DFT results

* monoclinic BiAuO$_2$ (C2/m): DFT (r2SCAN) computed minimum direct band gap 1.974 eV
* rhombohedral AgLi$_3$Cl$_4$ (R3m), +1% isotropic strain within the (0001) plane: BLYP computed minimum direct band gap 2.840 eV
* trigonal germanium monosulfide (P3m1), +1% isotropic strain within the (0001) plane: OFR2 computed minimum direct band gap 1.617 eV [lab value: unstrained GeS (Pnma): smallest direct gap = 1.6 eV (single crystal, room-temperature absorption)]
* Ba6Se3TeS2 (C2/m), -3% biaxial strain in the (001) plane, other dimensions held: hybrid DFT (HSE06) computed minimum direct band gap 2.492 eV
* monoclinic ordered As$_2$Se$_{1.5}$Te$_{1.5}$ (Cm), -2% isotropic strain within the (100) plane: GLLB-SC computed minimum direct band gap 0.850 eV
* TlAsSe2 (R3m): hybrid DFT (HSE06) computed minimum direct band gap 0.986 eV
* tetragonal ordered CaSe$_{0.8}$Te$_{0.2}$ (I4/m): DFT (LDA) computed minimum direct band gap 2.341 eV
* tetragonal AlRb$_2$H$_5$ (P4/mmm): GW (G₀W₀@r2SCAN) computed minimum direct band gap 5.100 eV
* orthorhombic HfSn$_2$SiO$_8$ (Cmmm), in the unit cell of Sn$_2$GeSiO$_8$: DFT (LDA) computed minimum direct band gap 2.975 eV
* tetragonal cadmium diarsenide (I4$_1$22), uniaxially strained by +0.8% along [001]: DFT (r2SCAN) computed minimum direct band gap 1.143 eV
* defect chalcopyrite zinc gallium selenide: DFT (LDA) computed minimum direct band gap 1.444 eV [lab value: band gap = 2.2 eV (defect chalcopyrite, 298 K, approximate)]
* InGa7Se6S2 (P3m1), at 1 GPa: HSE06+D3(BJ) computed minimum direct band gap 1.787 eV